DFT results

| formula | symmetry | system | functional | remark | result | measured |
|---|---|---|---|---|---|---|
| monoclinic BiCdO2Cl | P21/m, no. 11 | - | DFT (LDA) | - | volume per atom 17.8 A^3/atom | volume 18.65 Å³/atom (293 K, diffraction) |
| trigonal Mg4Nb2O9 | P-3c1, no. 165 | - | DFT (r2SCAN) | - | lattice constant a 5.158 Å; unit-cell edge length c 14.008 Å | a = 5.171 Å (Nb2Mn4O9 type) |
| Li3NiCoMnO6 | C2 | - | DFT (LDA) | - | calculated energy band gap 0.58 eV | - |
| half-Heusler MnPtSn | F-43m, no. 216 | - | DFT (PBE) | - | ΔH_f -0.30 eV per atom | - |
| Tl3AsS4 | Pnma | on the r2SCAN+rVV10 structure | an optimally tuned hybrid with spin-orbit coupling | - | calculated direct band gap 2.36 eV | band gap 1.8 eV |
| C16 CuAl2 | - | - | r2SCANh | - | volume per atom 14.4 A^3/atom | volume 14.96 Å³/atom (diffraction) |
| monoclinic NaSb | P21/c, no. 14 | on the r2SCAN+rVV10 structure | G0W0 from HSE06 | - | calculated energy band gap 1.19 eV | band gap 0.8 eV (monoclinic, approximate) |
| orthorhombic perovskite CaZrO3 | - | - | r2SCAN+D3 | - | lattice constant a 5.755 Å; b-axis length 7.986 Å; unit-cell edge length c 5.560 Å | a = 4.02 Å (perovskite, pseudocubic cell, on the paper's own axes) |
| orthorhombic FeOCl | Pmmn, no. 59 | - | LDA, Reuss's bound, as under hydrostatic pressure | - | bulk elastic modulus 38 GPa | bulk modulus 45 GPa (FeOCl type, 6 K, XRD equation of state) |
| InNbO4 | P2/c | - | r2SCAN0 | - | ΔH_f -2.55 eV per atom | - |
| Pb2O3 | P21/c | - | hybrid DFT (HSE06) | - | volume per atom 15.6 A^3/atom | volume 15.28 Å³/atom (diffraction) |
| cubic perovskite KMnF3 | Pm-3m | - | revPBE+D3 | - | ΔH_f -2.56 eV per atom | - |
| orthorhombic BaV2O6·H2O | P212121, no. 19 | - | DFT (PBE) | - | isotropic modulus of rigidity 14.5 GPa; polycrystalline Young's modulus E 35.9 GPa; isotropic transverse contraction ratio 0.236; c11 51.3 GPa; c12 19.5 GPa; c13 13.9 GPa | - |
| orthorhombic EuCdGeSe4 | Ama2, no. 40 | on the r2SCAN+rVV10 structure | r2SCAN+rVV10 with independent particles and HSE06's gap, where absorption reaches 1 per μm | - | calculated opt. band gap 1.67 eV | band gap 2.25 eV (orthorhombic) |
| orthorhombic BaSm2CuO5 | Pnma, no. 62 | - | B3LYP | - | volume per atom 15.0 A^3/atom | volume 14.42 Å³/atom (diffraction) |
| hexagonal CaZnOS | P63mc, no. 186 | - | r2SCANh | - | calculated energy band gap 4.07 eV | band gap 4.27 eV (powder, diffuse reflectance) |
| tetragonal CuB2O4 | I-42d, no. 122 | on the r2SCAN+D3 structure | hybrid DFT (HSE06) | on the structure from r²SCAN+D3, of the electrons alone, at long wavelengths | RI 1.77; double refraction 0.0236 | refractive index 1.75 (at 589 nm), size of the birefringence 0.0031 (at 800 nm, 293 K, static birefringence at the 1.55 eV probe energy) |
| paraelectric CsH2PO4 | - | - | revPBE+D3 | - | longitudinal wave velocity v_l 3.20 km/s; transverse sound velocity 1.67 km/s; θ_D 213 K | - |
| monoclinic KLuW2O8 | - | - | DFT (PBEsol) | without LO-TO splitting | top zone-centre optical mode 921 1/cm | - |
| CdCl2-type CoCl2 | - | on the r2SCAN+U+rVV10 structure | mTASK | - | calculated direct band gap 2.81 eV | optical gap 3.35 eV (single crystal, charge-transfer absorption edge) |
| Ru | - | - | DFT (r2SCAN) | - | longitudinal wave velocity v_l 7.05 km/s; transverse sound velocity 4.10 km/s; θ_D 568 K | longitudinal speed of sound 6530 m/s (hcp, 293 K), transverse speed of sound 3740 m/s (hcp), Debye temperature 580 K (A3) |
| monoclinic NaAsS2 | P21/c, no. 14 | - | BLYP | it relaxed far from the starting structure | calculated direct band gap 1.32 eV | band gap 2.23 eV |
| orthorhombic CrOCl | Pmmn, no. 59 | - | rVV10 | - | bulk elastic modulus 49 GPa | bulk modulus 29 GPa (orthorhombic FeOCl-type layered ambient phase, single crystal, single-crystal x-ray diffraction in diamond anvil cell) |
| chalcopyrite AgFeSe2 | - | - | RPBE | - | calculated energy band gap 0.24 eV | band gap 0.23 eV (chalcopyrite) |
| vacancy-ordered double perovskite Rb2SnBr6 | - | on the r2SCAN+rVV10 structure | QSGW | - | calculated energy band gap 4.26 eV | - |
| monoclinic KSi2P3 | C2/c, no. 15 | - | vdW-DF3-opt2 | - | volume per atom 22.3 A^3/atom | volume 22.44 Å³/atom (296 K, diffraction) |
| hexagonal YAuGe | P63mc, no. 186 | - | revPBE+D3 | - | longitudinal wave velocity v_l 4.27 km/s; transverse sound velocity 2.39 km/s; θ_D 291 K | Debye temperature 289 K (calorimetric, T^3 term of the low-temperature specific heat) |
| tetragonal RuIn3 | P42/mnm, no. 136 | - | DFT (PBEsol) | - | ΔH_f -0.15 eV per atom | - |
| tenorite (CuO) | - | - | DFT (PBE) | the same as without the splitting, since it is a metal in PBE | NAC-corrected ω_max at Γ 518 1/cm | - |
| beta-Ga2O3 | C2/m | - | BLYP | - | lattice constant a 12.594 Å; b-axis length 3.111 Å; unit-cell edge length c 5.929 Å; β angle 103.71 ° | a = 4.982, c = 13.433 Å (298 K, on the paper's own axes) |
| monoclinic WO3 | P21/c, no. 14 | - | DFT (r2SCAN) | - | volume per atom 13.4 A^3/atom | volume 13.24 Å³/atom (diffraction) |
| rocksalt SrSe | - | - | revPBE+D3 | without LO-TO splitting | top zone-centre optical mode 141 1/cm | zone-centre TO phonon 141 cm⁻¹ |